First-principles data

| crystal | space group | case | method | remark | result | lab value |
|---|---|---|---|---|---|---|
| La2LiO3H | Immm, No. 71 | Zr-for-La substitution (Zr(La)), x_Zr = 25% | DFT (r2SCAN) | - | unit cell dimension a 3.545 Å; lattice parameter b 3.779 Å; lattice constant c 12.72 Å; average distance from the dopant site to its 9 nearest neighbors 2.463 Å; per-atom volume change ΔV/V_0 -1.873 % | - |
| NiFeMn2 | I-4m2, No. 119 | W-for-Mn substitution (W(Mn)) (site 1 of 2), substitution level 1/16 | DFT (r2SCAN) | - | unit cell dimension a 3.616 Å; lattice constant c 7.849 Å; average distance from the dopant site to its 12 nearest neighbors 2.631 Å; per-atom volume change ΔV/V_0 -0.250 % | - |
| CdGeN2 | I-42d, No. 122 | - | hybrid DFT (HSE06) | - | unit cell dimension a 4.901 Å; lattice constant c 8.656 Å; calculated density 6.808 g/cm³; avg. NN distance r_NN 1.961 Å; shortest nearest-neighbor distance 1.861 Å | - |
| FeLaCN | P4/nmm, No. 129 | Co-for-Fe substitution (Co(Fe)), substitution level 1/8 | DFT (r2SCAN) | - | unit cell dimension a 3.625 Å; lattice constant c 7.412 Å; average distance from the dopant site to its 4 nearest neighbors 2.092 Å; per-atom volume change ΔV/V_0 -0.111 % | - |
| tsumoite (BiTe) | - | Au-for-Bi substitution (Au(Bi)) (site 2 of 3), substitution level 1/18 | r²SCAN+D3(BJ) | - | unit cell dimension a 4.386 Å; lattice constant c 24.50 Å; average distance from the dopant site to its 6 nearest neighbors 2.984 Å; per-atom volume change ΔV/V_0 -1.964 % | - |
| InZn4Ag3La2 | P-4m2, No. 115 | - | DFT (r2SCAN) | - | unit cell dimension a 4.392 Å; lattice constant c 11.10 Å | - |
| IrRuSrSi2 | I-4m2, No. 119 | - | DFT (r2SCAN) | - | unit cell dimension a 4.184 Å; lattice constant c 10.32 Å; calculated density 8.033 g/cm³; avg. NN distance r_NN 2.560 Å; shortest nearest-neighbor distance 2.376 Å | - |
| GaInPd2 | P4/mmm, No. 123 | - | DFT (r2SCAN) | - | unit cell dimension a 3.085 Å; lattice constant c 6.724 Å | - |
| Ge3Si11C2 | P1, No. 1 | N-for-C substitution (N(C)) (next to 4 Si), substitution level 1/4 | DFT (r2SCAN) | - | unit cell dimension a 3.723 Å; lattice parameter b 6.351 Å; lattice constant c 12.65 Å; per-atom volume change ΔV/V_0 0.936 % | - |
| LaAu5Ga2Sn | P4/mmm | Zn substituting for Ga, 1 in 8 | DFT (r2SCAN) | - | unit cell dimension a 4.552 Å; lattice constant c 8.752 Å; average distance from the dopant site to its 5 nearest neighbors 2.554 Å; per-atom volume change ΔV/V_0 -0.085 % | - |
| rock-salt InN | Fm-3m | Bi substituting for In, 1 in 16 | DFT (r2SCAN) | - | unit cell dimension a 4.697 Å; average distance from the dopant site to its 6 nearest neighbors 2.444 Å; per-atom volume change ΔV/V_0 2.243 % | - |
| CuSr2O3 | Immm, No. 71 | H-for-O substitution (H(O)) (next to 1 Cu), substitution level 1/15 | DFT (r2SCAN) | - | unit cell dimension a 3.496 Å; lattice parameter b 3.960 Å; lattice constant c 12.63 Å; average distance from the impurity site to its closest neighbour 1.732 Å; per-atom volume change ΔV/V_0 0.734 % | - |
| m-NbLaO4 | - | S-for-O substitution (S(O)) (site 2 of 2), substitution level 1/16 | DFT (PBEsol) | - | unit cell dimension a 7.643 Å; lattice parameter b 11.74 Å; lattice constant c 5.425 Å; average distance from the impurity site to its closest neighbour 2.347 Å; per-atom volume change ΔV/V_0 4.492 % | - |
| PdEuKO3 | C2/m, No. 12 | - | DFT (PBEsol) | - | unit cell dimension a 13.00 Å; lattice parameter b 3.899 Å; lattice constant c 7.315 Å | - |
| Rh3W | C2/m, No. 12 | - | DFT (r2SCAN) | - | unit cell dimension a 5.424 Å; lattice parameter b 5.424 Å; lattice constant c 8.132 Å | - |
| AlMn | Pm-3m, No. 221 | Au-for-Mn substitution (Au(Mn)), substitution level 1/16 | DFT (r2SCAN) | - | unit cell dimension a 3.041 Å; average distance from the dopant site to its 8 nearest neighbors 2.672 Å; per-atom volume change ΔV/V_0 0.961 % | - |
| In3Ni2 | P-3m1, No. 164 | Na-for-In substitution (Na(In)) (11-fold site), substitution level 1/27 | DFT (r2SCAN) | doubtful: the k-mesh, or the interpolation on it, may be too coarse | unit cell dimension a 4.375 Å; lattice constant c 5.322 Å | - |
| Ag2HPS4 | P1, No. 1 | Ge-for-P substitution (Ge(P)), substitution level 1/4 | DFT (r2SCAN) | - | unit cell dimension a 5.609 Å; lattice parameter b 5.585 Å; lattice constant c 6.383 Å; average distance from the dopant site to its 4 nearest neighbors 2.229 Å; per-atom volume change ΔV/V_0 1.569 % | - |
| AlAg7 | P4/mmm, No. 123 | - | DFT (r2SCAN) | - | unit cell dimension a 4.109 Å; lattice constant c 8.045 Å | - |
| TiCoCuSn | F-43m | As substituting for Sn, 1 in 8 | DFT (r2SCAN) | - | unit cell dimension a 6.080 Å; average distance from the dopant site to its 8 nearest neighbors 2.548 Å; per-atom volume change ΔV/V_0 -0.790 % | - |
| ReW3Se4Te4 | Imm2, No. 44 | As-for-Se substitution (As(Se)) (next to 3 W), x_As = 12.5% | rVV10 | - | unit cell dimension a 3.473 Å; lattice parameter b 27.23 Å; lattice constant c 6.035 Å; average distance from the dopant site to its 3 nearest neighbors 2.588 Å; per-atom volume change ΔV/V_0 -1.364 % | - |
| monoclinic InVO4 | C2/m | Ti substituting for In (site 2 of 2), 1 in 4 | hybrid DFT (HSE06) | - | unit cell dimension a 10.07 Å; lattice parameter b 9.404 Å; lattice constant c 7.035 Å; average distance from the dopant site to its 6 nearest neighbors 2.023 Å; per-atom volume change ΔV/V_0 -2.751 % | - |
| 4H-SiC | - | Ag-for-Si substitution (Ag(Si)) (site 1 of 2), x_Ag = 6.25% | DFT (r2SCAN) | - | unit cell dimension a 3.096 Å; lattice constant c 10.21 Å; average distance from the dopant site to its 4 nearest neighbors 2.136 Å; per-atom volume change ΔV/V_0 2.572 % | - |
| Ga3In5As8 | P3m1, No. 156 | Si-for-Ga substitution (Si(Ga)), substitution level 1/6 | DFT (r2SCAN) | - | unit cell dimension a 8.409 Å; lattice constant c 6.867 Å; average distance from the dopant site to its 4 nearest neighbors 2.444 Å; per-atom volume change ΔV/V_0 0.196 % | - |
| TiNb3Mo4 | Pmmm | Hf substituting for Nb (site 1 of 2), 16.7% Hf | DFT (r2SCAN) | - | unit cell dimension a 3.219 Å; lattice parameter b 4.551 Å; lattice constant c 9.054 Å; average distance from the dopant site to its 8 nearest neighbors 2.808 Å; per-atom volume change ΔV/V_0 0.788 % | - |
| AuPd6Sb2 | C2/m, No. 12 | - | DFT (r2SCAN) | - | unit cell dimension a 8.789 Å; lattice parameter b 4.079 Å; lattice constant c 8.537 Å; calculated density 11.97 g/cm³; avg. NN distance r_NN 2.728 Å; conventional unit cell angle β 102.1 ° | - |
| Sn2Hg3Cs2S8 | P-1, No. 2 | - | DFT (PBEsol) | - | unit cell dimension a 6.810 Å; lattice parameter b 7.883 Å; lattice constant c 9.102 Å | a = 6.803 Å (on the paper's own axes) |
| Ba2N2At | P-1, No. 2 | La-for-Ba substitution (La(Ba)), substitution level 1/12 | DFT (PBEsol) | - | unit cell dimension a 4.379 Å; lattice parameter b 7.241 Å; lattice constant c 8.707 Å; average distance from the dopant site to its 5 nearest neighbors 2.562 Å; per-atom volume change ΔV/V_0 -1.871 % | - |
| Ir6FeRu | P4/mmm, No. 123 | Os-for-Ru substitution (Os(Ru)), substitution level 1/4 | DFT (PBEsol) | - | unit cell dimension a 3.793 Å; lattice constant c 7.583 Å; average distance from the dopant site to its 12 nearest neighbors 2.685 Å; per-atom volume change ΔV/V_0 0.192 % | - |
| Ru2Si | Pnma, No. 62 | - | DFT (PBEsol) | - | unit cell dimension a 5.232 Å; lattice parameter b 3.991 Å; lattice constant c 7.389 Å | - |
| Y3Zr3TaN8 | R-3m | Nb substituting for Zr, 1 in 12 | DFT (r2SCAN) | - | unit cell dimension a 6.503 Å; lattice constant c 16.53 Å; average distance from the dopant site to its 6 nearest neighbors 2.262 Å; per-atom volume change ΔV/V_0 -0.472 % | - |
| AlIn5As4Sb2 | P1, No. 1 | Se-for-Sb substitution (Se(Sb)) (next to 1 Al and 3 In), substitution level 1/4 | DFT (r2SCAN) | - | unit cell dimension a 4.395 Å; lattice parameter b 7.136 Å; lattice constant c 11.50 Å; average distance from the dopant site to its 4 nearest neighbors 2.724 Å; per-atom volume change ΔV/V_0 -0.474 % | - |